Simulation summary

Compound	Symmetry	System	Method	Remark	Result	experiment
Ga2Al2N3Sb	Cm, no. 8	-	PBEsol	without LO-TO splitting	top optical phonon 879 cm-1	-
Fr2CdH4	I4/mmm, no. 139	+5.4% [001]/[110] shear strain	PET-MAD-S 1.6+D3(BJ) (machine-learned potential)	doubtful: it relaxed to a cell whose proportions differ from the given one's by over 8%	energy relative to the unstrained cell 4.236 meV/atom; shear stress 0.401 GPa	-
VAu	P4/nmm, no. 129	-	r2SCAN+rVV10	-	net moment 0.5 μB/atom	-
ordered HgS0.75Se0.25	Pmn2_1, no. 31	-	PBEsol	-	calculated band gap 0.0 eV	-
SrCa2NSb	P4/mmm, no. 123	-	WC	-	volume 24 Å³/atom	-
CaTlO6I	P312, no. 149	-	r2SCAN+D3(BJ)-ATM	-	calculated band gap 2.2 eV	-
W2MoAl	P4_2/mmc, no. 131	-	PBEsol	-	bulk modulus 259 GPa	-
GeSiO4	Cmmm	-	CAM-B3LYP	-	calculated band gap 8.6 eV	-
ScZr2MgN	P4/mmm, no. 123	-	r²SCAN	-	lattice constant a 4.521 Å; lattice constant c 4.482 Å; density 4.816 g/cm³; mean distance to the nearest neighbour 2.437 Å; shortest distance from Mg to its first shell of neighbours 3.183 Å; longest distance from Mg to its first shell of neighbours 3.197 Å	-
Ta2Rh	I4/mcm, no. 140	-	LDA	-	density of states within about 0.2 eV of the Fermi level 0.692 states/eV per atom	-
In3Al2P2As3	R3m, no. 160	-	r²SCAN	-	energy of formation -0.5 eV/atom	-
Ru3Zn	Pmmm	-	HISS	-	density of states within about 0.2 eV of the Fermi level 0.551 states/eV per atom; mean Fermi velocity 5.991 10⁵ m/s	-
Hf2Pb	I4/mcm, no. 140	-	HSE06	-	density of states within about 0.2 eV of the Fermi level 0.261 states/eV per atom	-
SiO2	Ibam, no. 72	under uniaxial strain of -3.6% in the [100] direction	PBEsol	-	lowest optical phonon at the zone centre (negative if imaginary) -38.78 cm⁻¹; mean electronic relative permittivity 2.489; long-wavelength refractive index (mean over directions) 1.578	unstrained SiO2 (amorphous): electronic permittivity 2.25; unstrained SiO2 (quartz, P3121): refractive index 1.544 (optical frequencies)
LiAgAl2Se4	I-42m, no. 121	+5.4% [110]/[001] shear strain	r²SCAN	-	lowest optical phonon at the zone centre (negative if imaginary) 56.09 cm⁻¹; mean electronic relative permittivity 5.298; long-wavelength refractive index (mean over directions) 2.302	-
GeSi2	I-4m2, no. 119	under uniaxial strain of +2.4% in the [001] direction	LDA	-	volume 21 Å³/atom	-
ZrIr2Ga	P4/mmm, no. 123	-	r²SCAN	-	density of states within about 0.2 eV of the Fermi level 0.318 states/eV per atom; Drude plasma energy (mean over directions) 4.857 eV; Drude plasma energy (in the basal plane) 3.036 eV; Drude plasma energy (along c) 7.235 eV; resistivity times mean free path, ρλ (mean over directions) 14.01 10⁻¹⁶ Ω m²; resistivity times mean free path, ρλ (in the basal plane) 29.65 10⁻¹⁶ Ω m²	-
2H-AuAlO2	P63/mmc	on the lattice of InAlO2	HSE06	-	calculated smallest direct gap 2.928 eV	-
CsLiTeBr5Cl	P1	-	r²SCAN	-	mean electron mass 1.88 m_e	-
ZrO2	R-3m, no. 166	-	rVV10	-	lowest optical phonon at the zone centre (negative if imaginary) 110.5 cm⁻¹	-
Hf2TiTe6	C2/m, no. 12	-	r2SCAN+rVV10	-	density of states within about 0.2 eV of the Fermi level 0.275 states/eV per atom	-
Sn2GeC5	Pm, no. 6	-	PBEsol	-	volume 15 Å³/atom	-
BaSrSn	F-43m, no. 216	-	MS2	-	calculated band gap 0.4 eV	-
HfV2N	P4/nmm, no. 129	-	HSE06	-	volume 13 Å³/atom	-
RbMgH2F	P4/mmm	-	r2SCAN+D3(BJ)	-	calculated band gap 3.5 eV	-
MgCd3SeTe3	R3m, no. 160	-	r2SCAN+SOC	-	calculated band gap 1.1 eV	-
hcp Ru	-	under uniaxial strain of +3% in the [11-20] direction	GFN1-xTB (tight binding)	-	energy relative to the unstrained cell 13.60 meV/atom; uniaxial stress, positive in tension 9.223 GPa	-
Nb2MoO8	P1, no. 1	+2.4% (001) biaxial strain, out-of-plane dimension fixed	MN12-SX	-	calculated band gap 3.8 eV	-
Cd2Si2BiAs3	C2, no. 5	-	PBEsol	-	energy of formation 0.0 eV/atom	-
3C-GaP	-	-	PET-OMat-S (machine-learned potential)	-	volume 21 Å³/atom	volume 20.24 Å³/atom (diffraction)
α-WCl6	-	P = 4 GPa	rev-vdW-DF2	without LO-TO splitting	top optical phonon 417 cm-1	WCl6 (R-3) at ambient pressure: highest zone-centre phonon 409 cm⁻¹ (powder, 295 K, FT-Raman)
CoGe2	I4/mcm	-	PBEsol	-	resistivity times mean free path, ρλ (along c) 16.39 10⁻¹⁶ Ω m²	-